Simulation summary

r2SCANh run on BaZnOS in Cmcm finished: lattice constant a = 3.954 Å, b-axis lattice constant = 12.882 Å, unit cell dimension c = 6.117 Å [experiment: a = 3.962, b = 12.854, c = 6.117 Å (240 K, diffraction, on the paper's own axes)]